DFT results

compound & space group & case & theory & remark & result & observed \\
\hline
LiRbS & P4/nmm, no. 129 & - & HSE & - & calculated band gap 3.85 eV & - \\
TiCu$_{3}$LiTe$_{4}$ & P$\bar{4}$3m, no. 215 & - & GGA-PBEsol & - & calculated band gap 0.99 eV & band gap = 1.34 eV (powder, diffuse reflectance) \\
Zn$_{4}$BeSeTe$_{4}$ & Imm2, no. 44 & under biaxial strain of -0.75% in the (001) plane & r²SCAN & - & energy relative to the unstrained cell 0.710 meV/atom; mean in-plane stress, positive in tension -0.589 GPa & - \\
ZrCuAl & P-6m2 & - & GGA-PBEsol & - & density of states within about 0.4 eV of the Fermi level 0.630 states/eV per atom; shear modulus (Hill average) 56.73 GPa; Young's modulus (Hill average) 147.2 GPa; elastic constant C11 221.9 GPa; elastic constant C12 71.80 GPa; elastic constant C13 108.6 GPa & - \\
IrTa & I4$_{1}$/amd, no. 141 & - & HISS & - & elastic Debye temperature 316.4 K & - \\
Ga$_{2}$AlP$_{2}$Sb & Imm2, no. 44 & - & HSE & - & calculated band gap 1.46 eV & - \\
Zn$_{3}$STe$_{2}$ & P6$_{3}$mc, no. 186 & - & PET-OMAD-S (machine-learned potential) & - & energy of formation -0.48 eV per atom & - \\
BiPb$_{2}$Ba$_{4}$AsSb$_{2}$ & Pm, no. 6 & - & r²SCAN & without LO-TO splitting & top optical phonon 170 cm⁻¹ & - \\
GaZn$_{2}$AgBa & Imm2, no. 44 & pressure: 1 GPa & GGA-PBEsol & - & lowest optical phonon at the zone centre (negative if imaginary) 36.41 cm⁻¹ & - \\
In4Bi3Sb & P-43m & - & PET-OMat-S (machine-learned potential) & - & volume 39.4 Å³ per atom & - \\
CaFCl & R-3m & - & rVV10 & - & volume 20.4 Å³ per atom & CaFCl (P4/nmm): volume = 17.23 Å³/atom (diffraction) \\
orthorhombic NiGe & Pnma, no. 62 & -3% [010] uniaxial strain & GGA-PBEsol & - & resistivity at 300 K 11.2 μΩ cm & NiGe (Pnma): resistivity = 16 μΩ cm (film, germanide formed on Ge at 300-500 C) \\